Ga1 In1 Te2 (P3m1) was studied in HSE03, where its theoretical E$_g$ equals 0.6 eV.
Mg3 S1 Se1 Te1 (P3m1) (under 1 GPa pressure) was studied in PET-MAD-S 1.6+D3(BJ) (machine-learned potential), where its cell volume per atom equals 26 Å³/atom.
When Ag1 Se1 Tl1 (Pnma) is measured, the volume is 25.11 Å³/atom (diffraction). Within r²SCAN, Ag1 Se1 Tl1 (Pnma) is found to have a cell volume per atom of 25 Å³/atom.
Ge1 Si11 (P$\bar{4}$m2) was studied in revPBE, where its cell volume per atom equals 21 Å³/atom.
Within r²SCAN, Al7 Ga1 P8 (Pm) (uniaxial strain ε = -1% along [010]) is found to have an ε(0) of 10.
C3 Hf2 Zr1 (P$\bar{3}$m1) was studied in GGA-PBE, where its mean density of states in a window of roughly ±0.2 eV centred on E$_F$ equals 0.142 states/eV per atom.
CuPt-ordered InGaSb2 (R3m) was studied in GGA-PBE, where its E$_f$ equals -0.1 eV atom⁻¹.
HfCo2Si (P4/mmm) (-1% uniaxial strain along [110]) was studied in GGA-PBEsol, where its avg. transverse strain ε$_T$ equals 0.331 %.
rutile WO2 (P42/mnm) was studied in r²SCAN, where its min. optical phonon freq. at Γ (imag. as negative) equals 131.7 cm^-1.
Ag5 O6 V2 (P$\bar{3}$1m) was studied in PBE+U, where its E$_f$ equals -1.3 eV atom⁻¹.
La1 V1 Zn2 (P4/mmm) (fixed LaMnZn$_2$ cell) was studied in RPBE, where its magnetic moment per atom equals 0.4 μB/atom.
Mo2 Se7 Te1 W2 (Pm) (under biaxial strain of -1.5% in the (100) plane) was studied in rev-vdW-DF2, where its cell volume per atom equals 21 Å³/atom.
An ultrathin sheet of BN (boron nitride) was studied in LDA (remark: without LO-TO splitting), where its highest optical phonon frequency at Γ equals 1392 cm^-1.
Cs2 Mn1 Sn1 Te4 (Fddd) (uniaxial strain ε = +1.2% along [010]) was studied in GGA-PBE, where its effective mass of electrons equals 0.35 m_0.
ZnGeN$_2$ (zinc germanium nitride) (P$\bar{6}$m2) was studied in LDA (VWN), where its Fermi-surface average of v$_F$ equals 3.406 10⁵ m/s.
An ultrathin sheet of TiSe$_2$ (titanium diselenide) (biaxial in-plane strain ε = -1.2%) was studied in r²SCAN, where its work function equals 5.4 eV.